Computed values

| compound | symmetry | theory | volume [Å³/atom] | experiment |
|---|---|---|---|---|
| GaTiCo₂ | No. 225 | r2SCAN | 12.3 | volume = 12.47 Å³/atom (diffraction) |
| Sr2AuO3 | C2/m | r2SCAN | 16.2 | - |
| K2Ni(CN)4 | P21/c | r2SCAN | 19.4 | - |
| Tl23Cu8MoBr48 | P-1 | r2SCAN+U+rVV10 | 29.4 | - |